At the LDA level, AgTe3 in Im-3m (-1.5% uniaxial strain along [111]) shows a calculated bandgap of 0.00 eV. In experiments on unstrained AgTe3 (phase not stated), the band gap is 0 eV (a metal, no gap).
According to PBEsol, tetragonal ZrHf3O8 in I-42m, #121 has a calculated bandgap of 4.48 eV.
At the MS2 level, cubic AgNa in Fd-3m, #227 shows a calculated bandgap of 0.00 eV.
At the HSE06@PBE level, monoclinic GaInPAs in Pm, #6 (+2.4% (100) biaxial strain) shows a calculated bandgap of 0.97 eV.
According to GW (G₀W₀@PBE), YAlO3 in R32 has a calculated bandgap of 6.07 eV.
According to PBE+D3(BJ), CuLi2F3 in Immm (at 4.5 GPa) has a calculated bandgap of 0.34 eV.
According to PBE+D3(BJ), AgAuO in P4/mmm (at 2.5 GPa) has a calculated bandgap of 0.00 eV.
At the LDA level, tetragonal SnSiS4 in I-4, #82 shows a calculated bandgap of 2.03 eV.
According to HSE06, hexagonal Gd2O3 in P-3m1 (+2% biaxial strain in the (0001) plane, other dimensions held) (remark: doubtful: the k-points may have missed a band edge, or a crossing of bands) has a calculated bandgap of 5.52 eV. In the lab, unstrained Gd2O3 (bixbyite, Ia-3) shows a band gap of 5.3 eV.
According to HSE06, a nanosheet of VTe2 has a calculated bandgap of 0.00 eV.
According to LDA, monoclinic Ga3InN4 in Cm, #8 (-1% (100) biaxial strain) has a calculated bandgap of 0.84 eV. In the lab, In0.25Ga0.75N (alloy, wurtzite, P63mc) shows a band gap of 2.71 eV (film, spectroscopic ellipsometry).
According to WC, AgS4Cl in I41/amd has a calculated bandgap of 0.00 eV.
At the TPSS level, CdZn3Te4 in Amm2 shows a calculated bandgap of 1.03 eV.
According to LDA, monoclinic ScLiO2 in C2/c, #15 (with the lattice vectors of LiAuO2) has a calculated bandgap of 2.95 eV.
At the PBEsol level, orthorhombic FeB in Pnma, #62 (-1% (001) biaxial strain) shows a calculated bandgap of 0.00 eV. When unstrained FeB (Pnma) is measured, the band gap is 0 eV (a metal, no gap).
At the HSE06@PBE level, MgCdS2 in R-3m (-1.6% uniaxial strain along [11-20]) shows a calculated bandgap of 2.26 eV.
At the TPSS level, kappa-AlCo3C in Pm-3m, #221 shows a calculated bandgap of 0.00 eV.
According to HSEsol, a nanosheet of LaNdCl4 has a calculated bandgap of 0.00 eV.
At the PBEsol level, orthorhombic Ga2Ca5As6 in Pbam, #55 (at a pressure of 0.5 GPa) shows a calculated bandgap of 0.00 eV.
According to LAK, trigonal Mo4HfZrN6 in P-3m1, #164 has a calculated bandgap of 0.00 eV.
According to WC, orthorhombic Al2Ga2SbAs3 in Fmm2, #42 (sheared by +5.4% between the [001] and [010] axes) has a calculated bandgap of 0.43 eV.
At the PBEsol level, rhombohedral NiCoRu2 in R-3m, #166 (-1.2% (11-20) biaxial strain) shows a calculated bandgap of 0.00 eV.
According to LDA, rhombohedral Al4NiPt3 in R3, #146 has a calculated bandgap of 0.00 eV.
According to PBEsol, BaGaGeH in P3m1 (remark: doubtful) has a calculated bandgap of 0.20 eV.